Computed values

Formula	Symmetry	System	Functional	Remark	Result	observed
BaSrFeNbO6	F-43m, cubic	-	DFT (r2SCAN)	-	magnetic moment per atom 0.00 Bohr magnetons per atom	-
orthorhombic LuFeO3	-	-	r2SCAN+U	-	magnetic moment per atom 0.00 Bohr magnetons per atom	saturation moment per atom 0.0108 μB (orthoferrite, in a saturating field, weak ferromagnetic moment of canted antiferromagnet)
As3SeCl	P31m, trigonal	-	r2SCAN+D4	-	ρ 4.05 g/cm^3	-
Fe3CrO6	Cc, monoclinic	-	r2SCAN+U	-	magnetic moment per atom 0.00 Bohr magnetons per atom	-
L12 Ni3Cu	-	-	DFT (r2SCAN)	-	site magnetic moment (max.) 0.62 μ_B; saturation magnetic polarisation Js 0.47 T; magnitude of the spin polarization at the Fermi level 62 %	-
LiAlSe2	I-42d	-	DFT-PBE	-	ρ 3.36 g/cm^3; energy relative to the most stable decomposition products -81 meV/atom; cohesive energy 3.67 eV/atom	-
KBe4P3	P4/mmm	-	r2SCAN+rVV10	-	magnetic moment per atom 0.00 Bohr magnetons per atom	-
PbFCl-type EuOCl	P4/nmm, tetragonal	-	DFT (r2SCAN)	-	magnetic moment per atom 2.00 Bohr magnetons per atom	-
Li2CrO3	P-1, triclinic	-	r2SCAN+U	the magnetic order is undecided	site magnetic moment (max.) 1.83 μ_B; saturation magnetic polarisation Js 0.49 T; energetic preference for ferromagnetism over the lowest-lying alternative ordering 3 meV per magnetic atom	-
WReB	C2/m, monoclinic	-	DFT (r2SCAN)	-	ρ 17.76 g/cm^3; cohesive energy 7.53 eV/atom; DOS at the Fermi level 0.38 per eV per atom	-
CsAsF6	R-3	-	DD-r2SCANH with spin-orbit coupling	-	Eg^dir − Eg (DD-r2SCANH) 0.15 eV	-
As2O3	R3m	-	hybrid DFT (HSE06)	-	computed direct band gap 4.45 eV	As2O3 (monoclinic, P21/c): band gap 4.0 eV
WMoCr2Rh6	Amm2	-	DFT (r2SCAN)	-	energetic preference for ferromagnetism over the lowest-lying alternative ordering -252 meV per magnetic atom	-
K2SiBr6	Fm-3m	-	hybrid DFT (HSE06)	-	computed band gap 2.39 eV	-
NaNO	C2/m, monoclinic	-	hybrid DFT (HSE06)	-	formation enthalpy -0.69 eV/atom	-
LiEuH3	Pm-3m	-	r2SCAN+rVV10	-	magnetic moment per atom 1.40 Bohr magnetons per atom	-
Na2Ti2As2O	I4/mmm, tetragonal	-	DFT (r2SCAN)	-	ρ 4.06 g/cm^3; energy relative to the most stable decomposition products -37 meV/atom; cohesive energy 4.31 eV/atom	-
GdHO	Pnma, orthorhombic	-	DFT-PBE	-	ρ 7.53 g/cm^3; energy relative to the most stable decomposition products 41 meV/atom; cohesive energy 5.20 eV/atom	-
La2ICl2	C2/m	gap: HSE06, wavelength: 589, thickness: 500	r2SCAN+rVV10 with independent particles and HSE06's gap	-	high-frequency dielectric constant ε∞ in the independent-particle approximation 9.25	-
Be2SiC2	P42/nmc, tetragonal	-	DFT (r2SCAN)	-	ρ 2.84 g/cm^3; cohesive energy 5.61 eV/atom	-
K2NaAlH5	C2, monoclinic	gap: G0W0	the Bethe-Salpeter equation (on r2SCAN's bands)	-	Eb^BSE (lowest singlet exciton) 0.332 eV; splitting between the lowest singlet and the lowest bright exciton 37 meV; energy of the first non-dark singlet exciton relative to the lowest singlet 0.000 meV; total oscillator strength of the first bright excitonic transition 0.44 per nm³; polarization-maximized oscillator strength of the lowest bright excitonic transition 1.3 per nm³; singlet–triplet energy gap ΔEST 136.3 meV	-
NaEu2InS4	I-42m	-	r2SCAN+U, with Eu²⁺ and U = 5 eV	-	bottom of the unoccupied 4f states (r2SCAN+U) 10.0 eV; r2SCAN+U energy of the highest occupied 4f state -0.2 eV	-
KTlVO4	P-3m1, trigonal	treated as non-magnetic	r2SCAN+U	-	mean atomic volume 16.2 Å³ per atom	-
NiPd2Te2	Ibam, orthorhombic	-	DFT (r2SCAN)	-	formation enthalpy -0.30 eV/atom	-
GdSbTe	P4/nmm, tetragonal	-	r2SCAN+rVV10	-	magnetic moment per atom 0.00 Bohr magnetons per atom	-
Li2Ni3RuO8	P1, triclinic	-	r2SCAN+U	-	formation enthalpy -1.23 eV/atom	-
Rb3YCl6	R-3c, rhombohedral	-	hybrid DFT (HSE06)	-	computed direct band gap 6.65 eV; ρ 2.56 g/cm^3; energy relative to the most stable decomposition products -22 meV/atom	-
Cs2MnO3	C2/c, monoclinic	-	r2SCAN+U	-	mean atomic volume 19.8 Å³ per atom	-
KFe2F6	Imm2, orthorhombic	-	r2SCAN+U	-	site magnetic moment (max.) 4.06 μ_B; saturation magnetic polarisation Js 0.09 T; energetic preference for ferromagnetism over the lowest-lying alternative ordering -87 meV per magnetic atom	-
TiVCl4	P2/m, monoclinic	-	r2SCAN+U+rVV10	the magnetic order is undecided	site magnetic moment (max.) 2.48 μ_B; saturation magnetic polarisation Js 0.09 T; energetic preference for ferromagnetism over the lowest-lying alternative ordering -35 meV per magnetic atom	-
FeAs	P63/mmc	-	DFT (r2SCAN)	-	mean atomic volume 15.1 Å³ per atom	FeAs (Pnma): volume 13.81 Å³/atom (diffraction)
SrMg2N2	P-3m1, trigonal	-	hybrid DFT (HSE06)	-	computed band gap 2.95 eV	-